Calculated properties

With DFT (PBEsol), we obtain for In₂CoNiSb₂ in R3m, rhombohedral (+1% (101̄0) biaxial strain, out-of-plane dimension fixed) a density of states within about 0.2 eV of the Fermi level of 0.381 states/eV per atom, an energy relative to the unstrained cell of 2.733 meV/atom and a mean in-plane stress, positive in tension of 2.156 GPa.
Calculations on NbPtS₃Se in P3m1, trigonal with DFT (PBEsol) yield a density of states within about 0.2 eV of the Fermi level of 0.697 states/eV per atom.
With DFT (PBEsol), we obtain for AgCuSb in F4̄3m, cubic a density of states within about 0.2 eV of the Fermi level of 0.326 states/eV per atom, a mean Fermi velocity of 10.20 10⁵ m/s, a Drude plasma energy (mean over directions) of 6.974 eV and a resistivity times mean free path, ρλ (mean over directions) of 10.62 10⁻¹⁶ Ω m².
Calculations on In2AlP2Sb in P3m1 (on the lattice of In2GaP2Sb) with DFT (PBEsol) yield a density of states within about 0.2 eV of the Fermi level of 0.056 states/eV per atom.
Calculations on ScZr₂N₂ in Immm, orthorhombic with DFT (PBEsol) yield a density of states within about 0.2 eV of the Fermi level of 0.538 states/eV per atom, a shear modulus (Hill average) of 105.3 GPa, a Young's modulus (Hill average) of 261.6 GPa, a Drude plasma energy (mean over directions) of 4.397 eV, a resistivity times mean free path, ρλ (mean over directions) of 12.08 10⁻¹⁶ Ω m² and a Poisson's ratio (Hill average) of 0.242.
Calculations on BaRuAs in P4/nmm, tetragonal with DFT (PBEsol) yield a density of states within about 0.2 eV of the Fermi level of 0.776 states/eV per atom, a shear modulus (Hill average) of 19.95 GPa, a Young's modulus (Hill average) of 49.10 GPa, an elastic constant C11 of 106.4 GPa, an elastic constant C12 of 24.58 GPa and an elastic constant C13 of 12.96 GPa.
With r2SCAN+SOC, we obtain for BaTiP₂ in R3̄m, rhombohedral (at the lattice parameters of BaZrP₂) a density of states within about 0.2 eV of the Fermi level of 0.209 states/eV per atom and a mean Fermi velocity of 4.267 10⁵ m/s.
Calculations on Sr₂CoO₃ in Immm, orthorhombic (at the lattice parameters of Ca₂CoO₃) with BEEF-vdW yield a density of states within about 0.2 eV of the Fermi level of 0.485 states/eV per atom, a spin polarisation near the Fermi level of -85.99 % and a largest spin moment on one atom of 0.929 μB.
Calculations on CuZn2Ga in P63/mmc (on the lattice of RhZn2Ga) with SOGGA yield a density of states within about 0.2 eV of the Fermi level of 0.292 states/eV per atom.
With rev-vdW-DF2, we obtain for LuTiGe₄ in Amm2, orthorhombic a density of states within about 0.2 eV of the Fermi level of 0.349 states/eV per atom.
Calculations on Pd₅In in R32, rhombohedral (at the lattice parameters of Ag₅In) with HSE06 hybrid DFT yield a density of states within about 0.2 eV of the Fermi level of 0.469 states/eV per atom.
Calculations on Cu₄Ag₄Ge in I4/mmm, tetragonal with DFT (PBEsol) (remark: doubtful) yield a density of states within about 0.2 eV of the Fermi level of 0.258 states/eV per atom.
With r2SCAN+D3(BJ)-ATM+SOC, we obtain for L12 HfPt3 in Pm-3m (-2.25% biaxial strain in the (001) plane, other dimensions held) a density of states within about 0.2 eV of the Fermi level of 0.051 states/eV per atom, an energy relative to the unstrained cell of 31.56 meV/atom and a mean in-plane stress, positive in tension of -14.96 GPa.
Calculations on Cd₃N₂ in P3̄m1, trigonal with r2SCAN+D3(BJ) yield a density of states within about 0.2 eV of the Fermi level of 0.085 states/eV per atom.
With r2SCAN meta-GGA, we obtain for Tl₂Te in C2/m, monoclinic (at the lattice parameters of In₂Te) a density of states within about 0.2 eV of the Fermi level of 0.191 states/eV per atom.
Calculations on Mo₂Si in I4/mmm, tetragonal with DFT-LDA yield a density of states within about 0.2 eV of the Fermi level of 0.596 states/eV per atom and a mean Fermi velocity of 4.418 10⁵ m/s.
With PBEsol+SOC, we obtain for Y₂TeSe₃ in P4̄m2, tetragonal a density of states within about 0.2 eV of the Fermi level of 0.166 states/eV per atom.
Calculations on Sc₃Ru₂Au in Cmmm, orthorhombic with r2SCAN meta-GGA yield a density of states within about 0.2 eV of the Fermi level of 0.275 states/eV per atom, a Drude plasma energy (mean over directions) of 4.146 eV and a resistivity times mean free path, ρλ (mean over directions) of 19.99 10⁻¹⁶ Ω m².
Calculations on RhCu₂Al in P4/mmm, tetragonal with r2SCAN meta-GGA yield a density of states within about 0.2 eV of the Fermi level of 0.231 states/eV per atom, a mean Fermi velocity of 6.790 10⁵ m/s, a Drude plasma energy (mean over directions) of 5.558 eV, a Drude plasma energy (in the basal plane) of 6.293 eV, a Drude plasma energy (along c) of 3.673 eV and a resistivity times mean free path, ρλ (mean over directions) of 12.90 10⁻¹⁶ Ω m².
With r2SCAN meta-GGA, we obtain for In₃P₂As in P3̄m1, trigonal a density of states within about 0.2 eV of the Fermi level of 0.449 states/eV per atom, a Drude plasma energy (mean over directions) of 5.807 eV, a Drude plasma energy (in the basal plane) of 5.877 eV, a Drude plasma energy (along c) of 5.664 eV, a resistivity times mean free path, ρλ (mean over directions) of 11.75 10⁻¹⁶ Ω m² and a resistivity times mean free path, ρλ (in the basal plane) of 11.59 10⁻¹⁶ Ω m².
With r2SCAN meta-GGA, we obtain for Zn₃PtGa₄ in P4/mmm, tetragonal a density of states within about 0.2 eV of the Fermi level of 0.348 states/eV per atom.
Calculations on Ge₅C in P3m1, trigonal with HSE06 hybrid DFT yield a density of states within about 0.2 eV of the Fermi level of 0.070 states/eV per atom.
Calculations on HfAl2 in P6/mmm (on the lattice of YAl2) with PBEsol+SOC yield a density of states within about 0.2 eV of the Fermi level of 0.480 states/eV per atom.
With SOGGA, we obtain for Pd₄AuSn in C2/m, monoclinic a density of states within about 0.2 eV of the Fermi level of 0.428 states/eV per atom.
Calculations on MgNiPtZn in F4̄3m, cubic with r2SCAN meta-GGA (remark: doubtful: the cells may be in different spin or electronic states, so their differences needn't come from the stated change) yield a density of states within about 0.2 eV of the Fermi level of 0.456 states/eV per atom, a mean Fermi velocity of 5.545 10⁵ m/s, a Drude plasma energy (mean over directions) of 6.116 eV and a resistivity times mean free path, ρλ (mean over directions) of 9.417 10⁻¹⁶ Ω m².
Calculations on NbMoPtAl₅ in Pmm2, orthorhombic with WC yield a density of states within about 0.2 eV of the Fermi level of 0.434 states/eV per atom.
Calculations on ScZrRuIr in F4̄3m, cubic with mBEEF yield a density of states within about 0.2 eV of the Fermi level of 0.258 states/eV per atom.
With DFT-LDA, we obtain for Sn5Ge2Si3 in R3m a density of states within about 0.2 eV of the Fermi level of 0.118 states/eV per atom.
Calculations on NbTi₃C₂N₂ in I4/mmm, tetragonal (at the lattice parameters of HfTi₃C₂N₂) with HSE06 hybrid DFT yield a density of states within about 0.2 eV of the Fermi level of 0.277 states/eV per atom.
With r2SCAN meta-GGA, we obtain for RbReCl6 in R-3 (-1% biaxial strain in the (10-10) plane) a density of states within about 0.2 eV of the Fermi level of 0.526 states/eV per atom, a spin polarisation near the Fermi level of 100 %, a largest spin moment on one atom of 1.412 μB, an energy relative to the unstrained cell of 0.430 meV/atom and a mean in-plane stress, positive in tension of -0.259 GPa.
With DFT-LDA, we obtain for cubic CaFeO₃ in Pm3̄m, cubic (at the lattice parameters of SrFeO₃) a density of states within about 0.2 eV of the Fermi level of 0.240 states/eV per atom, a spin polarisation near the Fermi level of -33.86 % and a largest spin moment on one atom of 2.675 μB. When CaFeO3 (Pnma) is measured, the ordered moment is 3.5 μB (for Fe, the larger of two Fe moments, in a spiral model, at 15 K, by neutron diffraction, on a powder).
With HSE06 hybrid DFT, we obtain for In in I4/mmm, tetragonal (biaxial ε∥ = +1.5%, (100) plane) a density of states within about 0.2 eV of the Fermi level of 0.382 states/eV per atom and a mean Fermi velocity of 17.35 10⁵ m/s.